Crystal  Space group  Case  Method  Remark  Result  experiment
hexagonal molybdenum mononitride  #194  +0.75% uniaxial strain along [0001]  AM05  -  volume 9.8 Å³ per atom  unstrained MoN (P63mc): volume 10.01 Å³/atom (diffraction)
orthorhombic Hf2Ta2CN3  #65  -  DFT (r2SCAN)  -  volume 11.3 Å³ per atom  -
Ti3Mo2  R-3m  -1% biaxial strain in the (0001) plane  HISS  -  density of states within about 0.2 eV of the Fermi level 0.567 states/eV per atom; energy relative to the unstrained cell 3.780 meV/atom; mean in-plane stress, positive in tension -4.058 GPa  -
c-boron monophosphide  -  -  DFT (r2SCAN)  -  lattice constant a 4.532 Å; density 2.982 g/cm³; mean distance to the nearest neighbour 1.962 Å; shortest distance from B to its first shell of neighbours 1.962 Å; longest distance from B to its first shell of neighbours 1.962 Å  a = 4.535 Å (cubic zinc blende, ceramic, powder X-ray diffraction), density 2.97 g/cm³ (sphalerite, theoretical (X-ray) density)
tetragonal CoRu3Ni4  #123  -  DFT (PBEsol)  -  transverse speed of sound in a polycrystal 3.411 km/s; elastic Debye temperature 501.3 K  -
rhombohedral Sc2AsPO6  #160  -  r2SCAN+D3(BJ)  -  lowest optical phonon at the zone centre (negative if imaginary) 99.46 cm⁻¹; mean electronic relative permittivity 3.663; long-wavelength refractive index (mean over directions) 1.914; birefringence (extraordinary less ordinary index) -0.127  -
orthorhombic Ir5Si  #65  -  DFT (r2SCAN)  -  volume 13.9 Å³ per atom  -
hexagonal CaPtSi2  #194  -  DFT (PBEsol)  -  phonon-limited resistivity at 300 K 62.2 μΩ cm  -
2H-elemental silicon  -  -1.5% biaxial strain in the (0001) plane  rMS-RPBEl  -  energy relative to the unstrained cell 6.921 meV/atom; mean in-plane stress, positive in tension -3.691 GPa  -
GaAlBAs3  P3m1  -  LC-ωPBE  -  calculated band gap 5.84 eV  -
tetragonal dibarium germanate  #139  -  DFT (r2SCAN)  -  lattice constant a 3.993 Å; lattice constant c 13.04 Å; density 6.568 g/cm³; mean distance to the nearest neighbour 2.153 Å  Ba2GeO4 (orthorhombic, Pnma): density 5.71 g/cm³
rhombohedral CsNaLiP  #160  -  DFT (LDA)  doubtful: the gap is so narrow that the bands may be crossed or inverted  calculated smallest direct gap 0.172 eV  -
NiPt3  Pmmm  -  PBEsol+SOC  -  magnetic moment 0.25 μB per atom  -
rhombohedral SrNiMn2  #160  -  LAK  not the ground state  density of states within about 0.2 eV of the Fermi level 0.442 states/eV per atom; mean Fermi velocity 4.397 10⁵ m/s; spin polarisation near the Fermi level -5.95 %; largest spin moment on one atom 3.965 μB  -
tetragonal Al4Pb  #87  -  DFT (r2SCAN)  -  lattice constant a 6.790 Å; lattice constant c 4.249 Å; density 5.342 g/cm³; mean distance to the nearest neighbour 2.843 Å  -
orthorhombic ordered AlSe0.5S0.5  #31  -  r2SCAN+D3(BJ)  -  calculated band gap 2.08 eV  -